{"compound": "AlGa4As5", "space_group": "I-4", "method": "PET-OMat-S+D3(BJ) (machine-learned potential)", "remark": "without LO-TO splitting", "ω_max(Γ) [1/cm]": 350}
{"compound": "ScN", "space_group": "Fm-3m", "system": "on the lattice of NbN", "method": "DFT (PBEsol)", "remark": "without LO-TO splitting", "ω_max(Γ) [1/cm]": 365, "expt.": "ScN (Fm-3m): highest zone-centre phonon 340.7 cm⁻¹ (film, spectroscopic ellipsometry)"}
{"compound": "ThCN", "space_group": "C2/m", "system": "-1% biaxial strain in the (100) plane", "method": "DFT (PBEsol)", "remark": "without LO-TO splitting", "ω_max(Γ) [1/cm]": 1841}
{"compound": "SbI₃ (antimony triiodide)", "system": "2D slab", "method": "PW91", "remark": "without LO-TO splitting", "ω_max(Γ) [1/cm]": 177}
{"compound": "Zn₂MgCdSe₄", "space_group": "P-42m", "system": "under biaxial strain of +2.4% in the (110) plane, other dimensions fixed", "method": "DFT (PBE)", "remark": "without LO-TO splitting", "ω_max(Γ) [1/cm]": 261}
{"compound": "zincblende SiGe", "space_group": "F-43m", "system": "-1.2% (110) biaxial strain", "method": "GFN1-xTB (tight binding)", "remark": "without LO-TO splitting", "ω_max(Γ) [1/cm]": 347, "expt.": "Si0.5Ge0.5 (diamond-type random alloy, Fd-3m): highest zone-centre phonon 490 cm⁻¹ (film, 300 K, Raman scattering)"}
{"compound": "CuMgO₂", "space_group": "Ama2", "method": "MACE-MPA-0 (machine-learned potential)", "remark": "without LO-TO splitting", "ω_max(Γ) [1/cm]": 559}
{"compound": "AlGaLu₂O₆", "space_group": "C2/m", "method": "MACE-MPA-0 (machine-learned potential)", "remark": "without LO-TO splitting", "ω_max(Γ) [1/cm]": 725}
{"compound": "SnO2", "space_group": "P3121", "method": "MACE-MPA-0 (machine-learned potential)", "remark": "without LO-TO splitting", "ω_max(Γ) [1/cm]": 664, "expt.": "SnO2 (rutile, P42/mnm): highest zone-centre phonon 776 cm⁻¹ (single crystal, B2g, Raman)"}
{"compound": "1T-tin diselenide", "space_group": "P-3m1", "method": "optB88-vdW", "remark": "without LO-TO splitting", "ω_max(Γ) [1/cm]": 225}
{"compound": "stannite-type HgCu₂GeS₄", "method": "DFT-LDA", "remark": "without LO-TO splitting", "ω_max(Γ) [1/cm]": 380}
{"compound": "AlS (aluminum monosulfide)", "system": "2D slab, lattice fixed to that of GaS", "method": "MACE-MPA-0 (machine-learned potential)", "remark": "without LO-TO splitting", "ω_max(Γ) [1/cm]": 424}
{"compound": "SnHfCa₂O₆", "space_group": "Amm2", "method": "SevenNet-0 (machine-learned potential)", "remark": "without LO-TO splitting", "ω_max(Γ) [1/cm]": 783}
{"compound": "Al₂Ga₃P₃As₂", "space_group": "R3m", "method": "PET-OMAD-S+D3(BJ) (machine-learned potential)", "remark": "without LO-TO splitting", "ω_max(Γ) [1/cm]": 456}
{"compound": "Pb3Zr2Se7", "space_group": "I4/mmm", "method": "DFT (PBE)", "remark": "without LO-TO splitting", "ω_max(Γ) [1/cm]": 235}
{"compound": "NiCo₈Mn", "space_group": "P3m1", "method": "PET-OMat-S (machine-learned potential)", "remark": "without LO-TO splitting", "ω_max(Γ) [1/cm]": 275}
{"compound": "KGdO2", "space_group": "R-3m", "method": "PET-OMat-S (machine-learned potential)", "remark": "without LO-TO splitting", "ω_max(Γ) [1/cm]": 445}
{"compound": "AlGa₃In₄N₈", "space_group": "P-4", "method": "MACE-MPA-0 (machine-learned potential)", "remark": "without LO-TO splitting", "ω_max(Γ) [1/cm]": 679}
{"compound": "RuSi₂", "space_group": "Fm-3m", "method": "r2SCAN meta-GGA", "remark": "without LO-TO splitting", "ω_max(Γ) [1/cm]": 263}
{"compound": "Zr4CoPt3Si4", "space_group": "Pm", "method": "SevenNet-l3i5 (machine-learned potential)", "remark": "without LO-TO splitting", "ω_max(Γ) [1/cm]": 354}
{"compound": "wurtzite InN", "space_group": "P63mc", "system": "+0.75% shear strain between [11-20] and [0001]", "method": "PET-OMAD-S (machine-learned potential)", "remark": "without LO-TO splitting", "ω_max(Γ) [1/cm]": 554, "expt.": "InN (F-43m): highest zone-centre phonon 457 cm⁻¹ (film, Raman scattering)"}
{"compound": "CSi₉", "space_group": "I-4", "method": "PET-OMat-S (machine-learned potential)", "remark": "without LO-TO splitting", "ω_max(Γ) [1/cm]": 673}
{"compound": "HgNd₂SiO₆", "space_group": "P4/mmm", "method": "MACE-MPA-0 (machine-learned potential)", "remark": "without LO-TO splitting", "ω_max(Γ) [1/cm]": 982}
{"compound": "PbSn₂Si", "space_group": "R3m", "method": "RPBE", "remark": "without LO-TO splitting", "ω_max(Γ) [1/cm]": 292}
{"compound": "Al₆P₂As₃Sb", "space_group": "Cm", "method": "GFN1-xTB (tight binding)", "remark": "without LO-TO splitting", "ω_max(Γ) [1/cm]": 405}
{"compound": "W₄N₃", "space_group": "I4/mmm", "method": "MACE-MPA-0 (machine-learned potential)", "remark": "without LO-TO splitting", "ω_max(Γ) [1/cm]": 561}
{"compound": "SnSiC₂", "space_group": "P3m1", "method": "PET-OMAD-S (machine-learned potential)", "remark": "without LO-TO splitting", "ω_max(Γ) [1/cm]": 827}
{"compound": "C11b CuHf₂", "method": "r2SCAN meta-GGA", "remark": "without LO-TO splitting", "ω_max(Γ) [1/cm]": 163}
{"compound": "HfZrSi₂", "space_group": "Pm", "method": "MACE-MPA-0 (machine-learned potential)", "remark": "without LO-TO splitting", "ω_max(Γ) [1/cm]": 354}
{"compound": "α-titanium", "method": "DFT (PBE)", "remark": "without LO-TO splitting", "ω_max(Γ) [1/cm]": 179}
{"compound": "MgBe₃O₄", "space_group": "Pm", "method": "MACE-MPA-0 (machine-learned potential)", "remark": "without LO-TO splitting", "ω_max(Γ) [1/cm]": 859}
{"compound": "YHf2Zr", "space_group": "Pmm2", "method": "r2SCAN meta-GGA", "remark": "without LO-TO splitting", "ω_max(Γ) [1/cm]": 174}